formula	symmetry	case	theory	remark	result	expt.
dhcp La	P63/mmc	(0001) surface, 9.1 Å film	PBE	-	average nearest-neighbor distance ⟨dNN⟩ 3.649 Å; slab thickness between the outermost nuclei 5.857 Å; shortest nearest-neighbor distance 3.649 Å	-
TaMo4	-	(0001) film, about 14 Å thick ({111} on the underlying cubic axes), with Nb for the outermost Mo	PBE	-	near-Fermi-level density of states (DOS, window half-width ≈ 0.2 eV) 0.628 states/eV per atom	-
Ga2InSb3	P3m1	(11-20) surface, 4.4 Å film	PBEsol	-	E_vac − E_VBM 4.9 eV	-
ThCr2Si2-type Rh2BaAs2	-	(101) facet, 7.7 Å slab	PBEsol	-	E_surf 0.9 J/m²	-
Fe3Al	Fm-3m	-	WC	-	near-Fermi-level density of states (DOS, window half-width ≈ 0.2 eV) 0.905 states/eV per atom; Fermi-surface average of vF 2.485 10⁵ m/s; spin polarization around the Fermi energy -46.81 %; maximum atom-resolved spin moment 2.397 μB	ordered moment 2.18 μB (DO3, for Fe, 300 K, Fe_II site, spin moment, corrected to perfect atomic order)
rhombohedral ordered Mg0.5Zn0.5SnO3	R3	neutral tin on the zinc site, relative to the pure elements, supercell of 40 atoms	SevenNet-0 (machine-learned potential)	-	E_form 1.7 eV	-
monoclinic ordered Mg0.4Hg0.4Zn0.2Te	Cm	(010) facet, 9.0 Å slab	r2SCAN	doubtful: it includes the strain energy of another functional's geometry	E_surf 0.3 J/m²	-
β-tin nitride	-	(0001) facet, 3.5 Å slab	LAK	-	EA 4.9 eV	-
tetragonal NbSiAs	P4/nmm	(100) facet, 5.2 Å slab	r2SCAN	-	electron work function 4.6 eV	-
monoclinic ordered Mo0.25W0.75Te2	Pm	-	PBE	-	near-Fermi-level density of states (DOS, window half-width ≈ 0.4 eV) 0.311 states/eV per atom	-
calcium diantimonide	-	(010)-oriented film, approximately 9 Å thick, with Eu on the outermost Ca sites	PBE	-	magnetic moment per atom 1.1 μB/atom	-
orthorhombic AlB3N4	Amm2	neutral nitrogen vacancy (next to 4 B), periodic cell with 48 atoms	TPSS	-	total spin magnetic moment of the cell 1 μB; maximum atom-resolved spin moment 0.239 μB	-
cubic FeNaCs2F6	Fm-3m	(110) facet, 9.2 Å slab	MACE-MPA-0+D3(BJ) (machine-learned potential)	-	E_surf 0.6 J/m²	-
D022 VNi3	I4/mmm	-	PBE	-	near-Fermi-level density of states (DOS, window half-width ≈ 0.4 eV) 0.883 states/eV per atom	-
InAuPdSn	P3m1	-	PBE	-	theoretical Eg 0.0 eV	-
Pt6Li3Pd	Pm	-	LAK	doubtful: it includes the strain energy of another functional's geometry	excess enthalpy over a mechanical mixture of R-3m Pt3Pd2 and R-3m Pt3Li2 0.141 meV atom⁻¹	-
trigonal Bi2VMn	P-3m1	(11-20) facet, 8.4 Å slab	PBE	-	near-Fermi-level density of states (DOS, window half-width ≈ 0.2 eV) 0.762 states/eV per atom; spin polarization around the Fermi energy 43.94 %; maximum atom-resolved spin moment 3.703 μB	-
Zn4La2C2AsP	P4mm	-	MACE-MPA-0 (machine-learned potential)	-	excess enthalpy over a mechanical mixture of P4mm Zn2LaCP and P4mm Zn2LaCAs 0.535 meV atom⁻¹	-
InGaAlP3	Cm	(010) surface, 8.0 Å film	PBE	-	E_vac − E_VBM 5.5 eV	-
RuCuBC	Amm2	(010) surface, 5.3 Å film	PBEsol	-	near-Fermi-level density of states (DOS, window half-width ≈ 0.2 eV) 0.764 states/eV per atom	-
NaZnSb	P4/nmm	(100) surface, 11.0 Å film	PET-MAD-S 1.6 (machine-learned potential)	-	E_surf 0.5 J/m²	-
trigonal Li2NaH3	P-3m1	(10-10) facet, 5.3 Å slab	PBEsol	-	theoretical minimum direct energy gap 2.997 eV	-
rhombohedral sodium bismuth titanate	R3	neutral titanium vacancy (6-fold site), periodic cell with 30 atoms	PBE	-	theoretical widest gap in the density of states around EF 1.160 eV; theoretical highest occupied to lowest unoccupied eigenvalue gap 0.233 eV	undoped Bi0.5Na0.5TiO3 (rhombohedral perovskite, R3c): band gap 3.3 eV
Cr2O3	R-3c	neutral Li interstitial, 40-atom cell	PBE+U	doubtful	total spin magnetic moment of the cell 0.010 μB; maximum atom-resolved spin moment 2.975 μB	-